| Compound | Symmetry | System | Method | Remark | Result | experimental value |
|---|---|---|---|---|---|---|
| tetragonal SrC2 | - | +2% uniaxial strain parallel to [001] | DFT-PBE | - | a 4.106 Å; unit-cell edge length c 6.942 Å; ρ 3.168 g/cm³; average distance from each atom to its closest neighbor 1.789 Å; smallest first-neighbour distance of carbon 1.264 Å; maximum distance from C to its first-shell neighbors 1.264 Å | unstrained SrC2 (I4/mmm): density 3.19 g/cm³ (pycnometry); unstrained SrC2 (tetragonal, I4/mmm): a = 4.11, c = 6.68 Å |
| Dy3Mn2Co9B4 | #191 | - | DFT-PBE | - | atomic volume 12 Å^3/atom | - |
| WSeS | #164 | - | PBE0@PBE | - | computed smallest valence-to-conduction band gap at the same k-point 2.010 eV | WSeS (alloy, P63/mmc): optical gap 1.77 eV (1 layer, micro-photoluminescence peak) |
| Hf3ZrO8 | #25 | +0.5% uniaxial strain parallel to [001] | DFT (LDA) | - | a 3.534 Å; cell length b 7.067 Å; unit-cell edge length c 5.110 Å; ρ 9.818 g/cm³; average distance from each atom to its closest neighbor 2.053 Å; smallest first-neighbour distance of zirconium 2.066 Å | - |
| ScInGa2N4 | Pm | +4.5% uniaxial strain along [100], other dimensions held | DFT-PBEsol | - | computed smallest valence-to-conduction band gap at the same k-point 1.123 eV | - |
| Sc2In2SeTe5 | - | 2D sheet | DFT-HSE06 | doubtful: the step to a band edge, which was taken from another method's bands, may not hold here | ionization energy 6.0 eV | - |
| GaS | R-3m | -3% uniaxial strain along [1-100], other dimensions held | PBE+D3(BJ) | without LO-TO splitting | maximum zone-center phonon frequency (no LO-TO splitting) 379 cm⁻¹ | GaS (3R rhombohedral R-3m): highest zone-centre phonon 362 cm⁻¹ (film, Raman) |
| ZrWO5 | #26 | - | PBE+U | - | computed VBM–CBM gap 1.0 eV | - |
| In2PAs | #115 | [110], [001] shear strain component = +1.5% | DFT-PBE | - | strain energy per atom 0.646 meV per atom; shear stress σ_s 0.514 GPa | - |
| KPtS6I | #149 | constrained to the KNiS6I lattice | BLYP | doubtful: the gap is so narrow that the bands may be crossed or inverted | computed VBM–CBM gap 0.1 eV | - |
| VSn2S6 | #164 | - | DFT (LDA) | doubtful: it includes the strain energy of another functional's geometry | formation enthalpy -0.6 eV atom⁻¹ | - |
| In3GaSe3S | #156 | +3% isotropic strain within the (0001) plane | r2SCAN+rVV10 | - | atomic volume 28 Å^3/atom | - |
| fcc Ir | - | - | DFT-r2SCAN | - | atomic volume 14 Å^3/atom | volume 14.15 Å³/atom (diffraction) |
| AgCu2Sn | Pm | +3.6% uniaxial strain along [001] | DFT-r2SCAN | - | maximum distance from Cu to its first-shell neighbors 3.403 Å; ⟨ε_⊥⟩ -1.191 % | - |
| CoFe | #187 | [0001], [11-20] shear strain component = +4.5% | DFT-PBEsol | not the ground state | electronic DOS in a window of about ±0.2 eV centered on the Fermi energy 1.548 states/eV per atom; spin polarization ratio near the Fermi energy -63.12 %; maximum spin magnetic moment on a single atom 2.437 Bohr magnetons | unstrained CoFe (CuZn type, Pm-3m): ordered moment 3 μB (for Fe, ordered state) |
| Na3Hg | #225 | at 6 gigapascals | rVV10 | - | atomic volume 22 Å^3/atom | - |
| Nd2O2Se | #164 | - | DFT-PBEsol | - | atomic volume 18 Å^3/atom | volume 19.12 Å³/atom (diffraction) |
| BiSbSe3 | - | 2D sheet | HSE06@PBE | doubtful | ionization energy 5.9 eV | - |
| Ag2PbO2 | #15 | -3% isotropic strain within the (001) plane | DFT-PBE | - | CBM effective mass 0.52 m0 | - |
| Zn4SSe2Te | #156 | +2.4% isotropic strain within the (0001) plane | PBEsol+D3(BJ) | - | directional harmonic mean hole mass ⟨1/m_h*⟩⁻¹ 0.275 m0; strain energy per atom 9.345 meV per atom; average in-plane stress (σ_xx + σ_yy)/2 (tensile > 0) 2.964 GPa | - |
| InAlPAs | #25 | at 1.5 gigapascals | DFT-PBE | doubtful | average ε_∞ 10.48 | - |
| TaRuCN | #156 | - | DFT-PBEsol | - | electronic DOS in a window of about ±0.4 eV centered on the Fermi energy 0.532 states/eV per atom | - |
| Ca3GaN3 | #123 | - | RPBE | - | electronic DOS in a window of about ±0.2 eV centered on the Fermi energy 0.226 states/eV per atom | - |
| LiBiSe2 | #166 | - | DFT-PBE | - | atomic volume 25 Å^3/atom | - |
| SiGe | #51 | -2.4% uniaxial strain parallel to [001] | GW (G0W0@PBE) | - | computed smallest valence-to-conduction band gap at the same k-point 0.870 eV | - |
| ZrTiSi4 | F222 | -1.6% biaxial strain in the (010) plane | DFT-PBEsol | - | electronic DOS in a window of about ±0.2 eV centered on the Fermi energy 0.344 states/eV per atom; strain energy per atom 11.20 meV per atom; average in-plane stress (σ_xx + σ_yy)/2 (tensile > 0) -7.310 GPa | - |
| PbSn | #221 | - | LDA (VWN) | - | electronic DOS in a window of about ±0.2 eV centered on the Fermi energy 0.595 states/eV per atom; ⟨v_F⟩ 11.79 10⁵ m/s | - |
| CuGaO2 | #36 | -0.8% uniaxial strain parallel to [001] | rev-vdW-DF2 | - | a 3.204 Å; cell length b 5.879 Å; unit-cell edge length c 9.917 Å; ρ 5.877 g/cm³; average distance from each atom to its closest neighbor 1.887 Å; smallest first-neighbour distance of gallium 1.837 Å | unstrained CuGaO2 (R-3m): density 6.034 g/cm³ (X-ray) |
| InB3N2P2 | P3m1 | - | PBE+D3(BJ) | - | formation enthalpy 0.0 eV atom⁻¹ | - |
| LiGaCl4 | #12 | -3% uniaxial strain parallel to [010] | HSE06@PBE | - | computed smallest valence-to-conduction band gap at the same k-point 4.561 eV | - |
| CoFe2 | #69 | -3% isotropic strain within the (001) plane | DFT-r2SCAN | - | magnetic moment per atom 2.4 μB/atom | - |
| delafossite CuInO2 | - | - | DFT-PBEsol | doubtful | directional harmonic mean hole mass ⟨1/m_h*⟩⁻¹ 3.155 m0 | - |